Calculated properties

r²SCAN+rVV10 run on magnesium gallium aluminum telluride (MgGaAlTe4) (space group I-4) finished: calculated band gap = 1.7 eV
HSE run on Ca5(PO4)3Br (space group P63/m) finished: calculated band gap = 6.2 eV
evGW0 run on hexagonal yttria (space group P-3m1) finished: calculated band gap = 6.6 eV; vs expt.: Y2O3 (Ia-3): optical gap = 5.61 eV (polycrystal, Tauc analysis of the UV absorption edge)
HSE run on silver tin arsenide (AgSn2As3) (space group Cc) finished: calculated band gap = 0.0 eV